Calculated properties

Compound; Symmetry; System; Functional; Remark; Result; expt.
ordered In0.75Ga0.25Se; Pmm2; mercury-on-gallium substitution, 1 out of 4; rev-vdW-DF2; doubtful; substitution energy 1.2 eV; -
In2PdIrBa; P4/nmm; (100) surface plane, 7.0 Å thick; GGA-PBEsol; -; density of states within about 0.2 eV of the Fermi level 0.667 states/eV per atom; -
Zn3MgSe2Te2; P3m1; iron-on-zinc substitution (next to 1 Se and 3 Te), 1 out of 12; DD-RSH-CAM; doubtful; theoretical widest gap near the Fermi level 2.051 eV; -
La3BiIn4O12; Pm; -; GGA-PBEsol; -; mean electron mass 1.17 electron masses; -
WTe3O12; R-3; -; MACE-MPA-0 (machine-learned potential); -; bulk modulus 93 GPa; -
AlAg2Pd2; I4/mmm; (110) surface plane, 6.1 Å thick; GGA-PBEsol; doubtful; density of states within about 0.2 eV of the Fermi level 0.285 states/eV per atom; -
ZnTe; F-43m; -; mBJ; -; "theoretical widest gap near the Fermi level 2.439 eV; theoretical gap between filled and empty levels 2.439 eV"; band gap = 2.39 eV (2 K)
C14 NbCo2; P63/mmc; Hf substituting for Nb, 1 in 12; r2SCAN meta-GGA; -; "lattice constant a 4.803 Å; lattice constant c 7.869 Å; mean distance from the doped site to its 16 nearest neighbours 2.861 Å; change in volume per atom 0.039 %"; -
double perovskite TaScBa2O6; Fm-3m; -; DFT-LDA; -; energy of formation -3.6 eV per atom; -
NiMoAs; P-62m; (10-10) surface plane, 10.3 Å thick; r2SCAN+rVV10; -; work function 4.3 eV; -
HfAg5; P4/mmm; -; optB88-vdW; -; density of states within about 0.4 eV of the Fermi level 0.496 states/eV per atom; -
CoCuS2; R-3m; (11-20) surface plane, 14.9 Å thick; PBEsol+U; doubtful: it includes the strain energy of another functional's geometry; surface energy 0.8 J/m²; -